With GGA-PBEsol, we obtain for CoPt3Al4 [No. 146] (pressurized to 4.5 GPa) an electronic density of states near the Fermi level (within about 0.2 eV) of 0.592 states/eV per atom.
With HSE06 hybrid DFT, we obtain for PtHg5 [No. 65] (remark: doubtful: it relaxed to a cell whose proportions differ from the given one's by over 8%) a ΔHf of 0.10 eV atom⁻¹.
Calculations on Ba2Rh2Si3Ge3 [C2] with LAK (remark: doubtful: it includes the strain energy of another functional's geometry) yield an alloy formation enthalpy from the I4mm parent compounds BaRhGe3 and BaRhSi3 of 2.900 meV atom⁻¹.
Calculations on WMo5 [No. 12] with EAM (force field) yield a volume of 15.7 Å³/atom.
Calculations on Li4CuNCl2 [Immm] with AM05 yield a calculated smallest valence-to-conduction band gap at the same k-point of 1.236 eV.
With r2SCANh, we obtain for RbInSe [No. 63] (uniaxial [010] strain of -1%) a calculated VBM–CBM gap of 0.54 eV.
With HSE06+D3(BJ), we obtain for 1T-SiTe2 [P-3m1] (+2% uniaxial strain along [11-20], other dimensions held) (remark: without LO-TO splitting) an ω_max(Γ) of 364 cm^-1.
Calculations on Hf2VCN2 [No. 44] (fixed Hf2TiCN2 cell) with HISS yield a calculated VBM–CBM gap of 0.00 eV.
With DD-RSH-CAM, we obtain for Rb3TlCl4 [I4/mmm] a calculated smallest valence-to-conduction band gap at the same k-point of 6.546 eV.
With r2SCAN meta-GGA, we obtain for AgCuIn2Se4 [No. 82] a volume of 26.2 Å³/atom.
With r2SCAN meta-GGA, we obtain for LaTi2Ni [No. 123] a density ρ of 6.472 g/cm3, an average distance from each atom to its closest neighbor of 2.741 angstrom, a unit cell dimension a of 3.151 angstrom, a length of lattice vector c of 7.582 angstrom and a mean bond length between the Ti site and its 5 nearest neighbours of 2.623 angstrom.
With HSE06 hybrid DFT, we obtain for NbTi2MoB4 [Amm2] a volume of 10.5 Å³/atom.
With HSE06 hybrid DFT, we obtain for Zr5Co4Cu [P4/mmm] a volume of 16.0 Å³/atom.
In experiments on CaAl4O7 (C2/c), the volume is 12.42 Å³/atom (295 K, diffraction). Calculations on grossite (CaAl4O7) with SevenNet-0 (machine-learned potential) yield a volume of 12.8 Å³/atom.
With GGA-PBEsol, we obtain for Sc9NiPd2 [No. 71] a ΔHf of -0.37 eV atom⁻¹.
With rVV10, we obtain for YFCl2 [No. 194] a ΔHf of -3.10 eV atom⁻¹.
With HSE06 hybrid DFT, we obtain for GeGa2O4 [No. 40] (under biaxial strain of -2% in the (010) plane) a calculated smallest valence-to-conduction band gap at the same k-point of 4.699 eV.
With DFT-LDA, we obtain for AgCuMgSnTe4 [No. 82] (remark: doubtful: it includes the strain energy of another functional's geometry) a ΔHf of -0.24 eV atom⁻¹.
Calculations on CsCa2InCl6 [No. 146] with MACE-MPA-0 (machine-learned potential) yield a volume of 31.9 Å³/atom.
Calculations on Hf2Pt3 [I4/mmm] with PET-OMat-S (machine-learned potential) yield a lowest zone-centre optic mode frequency (negative when imaginary) of 68.94 cm^-1.
With HSE06 hybrid DFT, we obtain for Ga2AlP3 [No. 119] (under biaxial strain of +1.5% in the (001) plane) a calculated smallest valence-to-conduction band gap at the same k-point of 2.309 eV.
Calculations on BaHBrCl [No. 6] (under biaxial strain of +0.5% in the (001) plane) with HSE06+BSE yield a n at 589 nm including e–h interaction of 1.939.
With r2SCAN meta-GGA, we obtain for Hf2Co [No. 164] (remark: doubtful) a volume of 17.8 Å³/atom.
Calculations on ordered Cs0.75Rb0.25I [No. 65] with SCAN (remark: doubtful: it includes the strain energy of another functional's geometry) yield a ΔHf of -1.86 eV atom⁻¹.